Calculated properties

* NaAg3NiPdO6 in R3c: DFT-r2SCAN atomic volume 12 Å³/atom
* B<sub>2</sub>SbP in I-42d, #122: DFT-r2SCAN atomic volume 14 Å³/atom
* niobium boride NbB<sub>2</sub> in R-3m, #166: DFT-r2SCAN atomic volume 10 Å³/atom
* Ag2CuSbSe4 in I-42m: DFT-HSE06 atomic volume 26 Å³/atom
* ZnIn5Sn2O12 in I212121: DFT-r2SCAN atomic volume 13 Å³/atom
* intermetallic Nb<sub>7</sub>In in Im-3m, #229: r2SCAN+rVV10 atomic volume 18 Å³/atom
* Si<sub>28</sub>B<sub>4</sub>C<sub>31</sub> in P-43m, #215: DFT-r2SCAN atomic volume 10 Å³/atom
* tetragonal praseodymium iridium silicide PrIr2Si2 in P4/nmm, #129: DFT-r2SCAN atomic volume 17 Å³/atom
* NaCuO2 in Cmcm: r2SCAN+U atomic volume 11 Å³/atom [observed: NaCuO2 (C2/m): volume 11.45 Å³/atom (diffraction)]
* GeSi<sub>8</sub>C<sub>9</sub> in I-4m2, #119: DFT-HSE06 atomic volume 10 Å³/atom
* Cs2Bi3Sb in R-3m: DFT-r2SCAN atomic volume 38 Å³/atom
* barium copper tin telluride BaCu<sub>2</sub>SnTe<sub>4</sub> in Ama2, #40: r2SCAN+rVV10 atomic volume 32 Å³/atom
* intermetallic W<sub>2</sub>RhIr in Pmm2, #25: DFT-r2SCAN atomic volume 15 Å³/atom
* chalcopyrite MnGeAs<sub>2</sub>: r2SCAN+rVV10 atomic volume 23 Å³/atom
* Li2CrO3 in Cmc21: r2SCAN+U atomic volume 11 Å³/atom
* zirconium aluminum carbide Zr<sub>4</sub>Al<sub>5</sub>C<sub>7</sub> in P6<sub>3</sub>/mmc, #194: r2SCAN+rVV10 atomic volume 12 Å³/atom